rhombohedral YOCl by r2SCAN+rVV10 → ΔHf -3.50 eV/atom [measured: YOCl (P4/nmm): formation enthalpy -1005 kJ/mol (powder, 298 K, solution calorimetry in 4 N HCl)]
TlAuO2 (I-42d) by GGA-PBEsol → ΔHf -0.05 eV/atom
As2O2S (Pmn2_1) by r2SCAN+rVV10 → ΔHf -0.86 eV/atom
Rb4BaSrAg2 (R3m) by r2SCAN+rVV10 → ΔHf -0.08 eV/atom
NHF6 (R3m) by r2SCAN+rVV10 → ΔHf -0.72 eV/atom
LiSnI3 (R-3) by optB86b-vdW → ΔHf -0.78 eV/atom
ScAlMoO6 (P321) by r2SCAN+U → ΔHf -2.85 eV/atom
Mg3Rh5B2 (P4/mbm) by r²SCAN → ΔHf -0.60 eV/atom
NbO2(ClO2) (Pnc2) by r2SCAN+rVV10 → ΔHf -1.53 eV/atom
Rb3LuGe3O9 (P63/mmc) by r²SCAN → ΔHf -2.20 eV/atom
CsN3 (C2/m) by r2SCAN+rVV10 → ΔHf -0.24 eV/atom [measured: CsN3 (I4/mcm): formation enthalpy -9.92 kJ/mol, or -0.0257 eV/atom]
NaAg2BiO4 (P2/c) by r²SCAN → ΔHf -0.85 eV/atom
LaAlGe (I4_1md) by r2SCAN+rVV10 → ΔHf -0.81 eV/atom
Pb(SCN)2 (P-4m2) by r²SCAN → ΔHf 0.13 eV/atom [measured: Pb(SCN)2 (C2/c): formation enthalpy 115.06 kJ/mol]
LiNiIrGe (F-43m) by r²SCAN → ΔHf -0.37 eV/atom
Na2ZnSiTe4 (I-4) by r2SCAN+rVV10 → ΔHf -0.59 eV/atom
LaTaON2 perovskite (Imma) by HSE → ΔHf -2.04 eV/atom
albite (NaAlSi3O8) by r²SCAN → ΔHf -3.01 eV/atom [measured: formation enthalpy -939.68 kcal/mol, or -3.1345 eV/atom (low albite, 298.15 K)]
GeSe (Cmc21) by r2SCAN+rVV10 → ΔHf -0.21 eV/atom [measured: GeSe (Pnma): formation enthalpy -50.3 kJ/mol (298.15 K, fluorine combustion calorimetry)]
Be2AuInTe4 (I-4) by r²SCAN → ΔHf -0.36 eV/atom
NaGaAl (P4/nmm) by r²SCAN → ΔHf -0.12 eV/atom
Zr6N (R-3) by r²SCAN → ΔHf -0.59 eV/atom
ThMn2Ga3 (P6/mmm) by r²SCAN → ΔHf -0.41 eV/atom
MgIn2Se4 (I-4) by r2SCAN+rVV10 → ΔHf -0.91 eV/atom
Bi2SbTeI (R3m) by rev-vdW-DF2 → ΔHf -0.12 eV/atom
CsNi2Se3 (R-3m) by r2SCAN+rVV10 → ΔHf -0.67 eV/atom
LiSc(CN2)2 (C2/m) by rev-vdW-DF2 → ΔHf -0.81 eV/atom
LiZr2PTe2 (R-3m) by r²SCAN → ΔHf -1.33 eV/atom
TaRu3C (Pm-3m) by r²SCAN → ΔHf -0.08 eV/atom
Hf3ZrN4 (Pm-3m) by r²SCAN → ΔHf -1.89 eV/atom
LiRu2Rh2 (R-3m) by r²SCAN → ΔHf -0.04 eV/atom
LiLaC (P4_2/mmc) by r²SCAN → ΔHf 0.01 eV/atom